cubic lead titanium oxide (Pm-3m), relaxed from Pm-3m
functional: TPSS
cell volume per atom: 12.2 Å³/atom
expt.: PbTiO3 (P4mm): volume = 12.63 Å³/atom (diffraction)

cubic perovskite KNiF3 (Pm-3m), +1.2% uniaxial strain along [110]
functional: PBEsol+U
maximum local spin moment: 1.803 Bohr magnetons
expt.: unstrained KNiF3 (perovskite, Pm-3m): ordered moment = 1.9 μB (for Ni, neutron diffraction)

InAlGa2Sb4 (Cm)
functional: MACE-MPA-0 (machine-learned potential)
bulk modulus B: 47 GPa

SnGeSi14 (P-42m)
functional: GFN1-xTB (tight binding)
bulk modulus B: 83 GPa

MgZnHf2O6 (R3), biaxial ε_∥ = -1.6%, (0001) plane
functional: r2SCAN
a-axis lattice constant: 5.219 Å
c lattice constant: 14.24 Å
mass per unit volume: 8.047 g cm⁻³
mean nearest-neighbour distance: 2.011 Å
d_min(Zn–first shell): 2.039 Å
longest Zn–X distance (X = first-shell neighbor): 2.259 Å

WAg (Pm-3m)
functional: SCAN
remark: doubtful: it includes the strain energy of another functional's geometry
ΔE relative to Cmmm: 611.8 meV atom⁻¹

Ruddlesden-Popper Sr2ZrO4 (I4/mmm), biaxial ε_∥ = +0.8%, (001) plane
functional: PBE
remark: doubtful
average electron effective mass: 0.55 m₀

3C-SiC (F-43m), -1.5% biaxial strain in the (111) plane
functional: EDIP (force field)
strain energy: 7.595 meV atom⁻¹
average in-plane normal stress (+ tensile, − compressive): -7.967 GPa